DFT results

Calculations on rhombohedral ordered Ge0.25Si0.75O2 (R3m, #160) with HSE06@PBE yield a calculated smallest direct gap of 6.757 eV.
Experimentally, YTaO4 (C2/c) has an optical gap of 5.0 eV (single crystal, absorption edge from Tauc plots of polarized transmittance). Calculations on tetragonal yttrium tantalate (P-4m2, #115) with PBEsol yield a calculated smallest direct gap of 2.790 eV.
Measurements on KPb2Br5 (monoclinic, P21/c) find an optical gap of 3.46 eV (optical absorption edge). With HSE06@PBE, we obtain for KPb2Br5 (I4/mcm) a calculated smallest direct gap of 3.940 eV.
With PBE0@PBE, we obtain for monoclinic O5 Sn1 W1 (Pm, #6) (+2.25% biaxial strain parallel to (010)) a calculated smallest direct gap of 4.120 eV.
Calculations on monoclinic ordered Sn0.5Si0.5O2 (P21/c, #14) (-2.4% biaxial strain parallel to (001)) with HSE06@PBE yield a calculated smallest direct gap of 4.387 eV.
Calculations on Y5InN6 (C2/m) with r²SCAN0 yield a calculated smallest direct gap of 3.407 eV.
Calculations on tetragonal Cd1 O2 Sn1 (P4mm, #99) (same cell size and shape as ZnSnO2) with PBE0@PBE yield a calculated smallest direct gap of 2.128 eV.
Calculations on monoclinic Hf2 S8 Ti1 Zr1 (P2/m, #10) (+1.5% strain applied along the [010] axis) with HSE06 yield a calculated smallest direct gap of 1.276 eV.
Calculations on monoclinic ordered GeS0.125Se0.875 (Pm, #6) with HSE06 yield a calculated smallest direct gap of 1.247 eV.
Calculations on trigonal Hf1 O6 Sn1 Zr1 (P3m1, #156) (pressurized to 2.5 GPa) with HSE06@PBE yield a calculated smallest direct gap of 4.658 eV.
Calculations on rhombohedral As1 Br1 Li2 Na2 (R3m, #160) with HSEsol yield a calculated smallest direct gap of 0.595 eV.
Calculations on orthorhombic Al1 Ga1 O4 Zn1 (Imma, #74) with LDA yield a calculated smallest direct gap of 3.246 eV.
Calculations on tetragonal ordered TlCl0.5Br0.5 (P4/mmm, #123) with LDA yield a calculated smallest direct gap of 1.415 eV.
With PBE0@PBE, we obtain for tetragonal Ba1 Hf4 O12 Pb1 Sr2 (I4/mmm, #139) a calculated smallest direct gap of 6.035 eV.
Calculations on orthorhombic Br1 Cl5 Cs2 Pb2 (Cmmm, #65) (shear strain of +3% between the [010] and [100] directions) with PBE0@PBE yield a calculated smallest direct gap of 3.228 eV.
With HSE06@PBE, we obtain for monoclinic C3 Ge1 O8 (C2, #5) a calculated smallest direct gap of 6.503 eV.
Calculations on rhombohedral Ga1 O3 Sc1 (R3c, #161) (same cell size and shape as GaAlO3) with GLLB-SC yield a calculated smallest direct gap of 8.306 eV.
With HSE06, we obtain for Sr3Ti2PbO9 (P4/mmm) a calculated smallest direct gap of 2.463 eV.
When Mg0.5Zn0.5O (alloy, P63mc) is measured, the band gap is 4.5 eV (film). Calculations on monoclinic ordered Mg0.5Zn0.5O (Cm, #8) (-2.4% strain applied along the [010] axis) with r2SCAN yield a calculated smallest direct gap of 2.320 eV.
Calculations on orthorhombic hafnium germanate (Cmmm, #65) (+1.5% strain applied along the [010] axis) with revTPSS yield a calculated smallest direct gap of 1.595 eV.
Calculations on Ga2Al2N3P (Pm) with GW (G₀W₀@PBE) yield a calculated smallest direct gap of 1.467 eV.
When ZnGeAs2 (I-42d) is measured, the band gap is 1.15 eV (chalcopyrite, 300 K). Calculations on chalcopyrite ZnGeAs2 (I-42d) with HSE06 yield a calculated smallest direct gap of 1.047 eV.
With HSE06, we obtain for rhombohedral ordered In0.25Ga0.75P (R3m, #160) (-3% biaxial strain parallel to (0001)) a calculated smallest direct gap of 2.057 eV.
When CdSe (P63mc) is measured, the band gap is 1.7 eV (hexagonal). With HSE06, we obtain for wurtzite cadmium selenide a calculated smallest direct gap of 1.157 eV.
Calculations on monoclinic Cd5 Pb1 S2 Se4 (Cm, #8) with PBE0 yield a calculated smallest direct gap of 2.874 eV.
Calculations on tetragonal ordered Sn0.5Ge0.5C7 (P-4m2, #115) (-1% biaxial strain parallel to (001)) with HSE06 yield a calculated smallest direct gap of 2.772 eV.
Calculations on rock-salt cesium fluoride (Fm-3m, #225) with GW (G₀W₀@PBE) yield a calculated smallest direct gap of 8.379 eV.
In experiments on CuGaO2 (Pna21), the band gap is 1.47 eV (powder, diffuse reflectance absorption edge). With GW (G₀W₀@PBEsol), we obtain for 2H-copper gallium oxide a calculated smallest direct gap of 2.665 eV.
With HSE06@PBE, we obtain for trigonal Cd6 S1 Se5 (P3m1, #156) a calculated smallest direct gap of 1.470 eV.
Calculations on monoclinic Ge1 N8 Si4 Sn1 (Pm, #6) ([100] axis strained by +2.4%, remaining dimensions unchanged) with HSE06@PBE yield a calculated smallest direct gap of 3.874 eV.
Calculations on monoclinic ordered Si2.5Ge0.5N4 (Pm, #6) with HSE06 yield a calculated smallest direct gap of 5.633 eV.
Calculations on cubic CsPbBr3 (Pm-3m) with PBE+D3 yield a calculated smallest direct gap of 1.670 eV.